Simulation summary

## MoReS3Se (P3m1, no. 156)
LDA results
mean density of states in a window of roughly ±0.2 eV centred on EF: 0.383 states/eV per atom

## Y6ScInN8 (R-3m)
HSE06 results
theoretical minimum vertical band gap: 1.875 eV

## GdIr2Cd2Al8 intermetallic (Cmcm, no. 63)
PBE+U results
theoretical lowest unoccupied minus highest occupied band energy on the Brillouin-zone sampling grid (can exceed the band gap, 0 if smaller than 0.1 eV): 0.00 eV

## KLiNbO6Ta (R3, no. 146)
HSE06@PBE results
theoretical band gap: 4.46 eV

## tantalum niobium carbide TaNb2C3 (P2/m, no. 10)
PBEsol results
atomic volume: 11.0 Å3/atom

## niobium vanadium oxide NbV3O8 (Immm, no. 71)
PBEsol results
ΔEf: -2.55 eV atom⁻¹

## cubic CsPbBr3 (Pm-3m)
LDA results
hole eff. mass (directional harmonic avg.): 0.101 m0
GH: 9.54 GPa
E_Hill: 25.44 GPa
elastic stiffness c11: 61.90 GPa
elastic stiffness c12: 7.18 GPa
measured: CsPbBr3 (Pnma): hole mass = 0.26 m_e (angle-resolved photoelectron spectroscopy), Young's modulus = 15.8 GPa

## orthorhombic O3SnSr (Pnma, no. 62), -1% axial strain in the [010] direction
revPBE+D3(BJ) results
electron band mass: 0.40 m0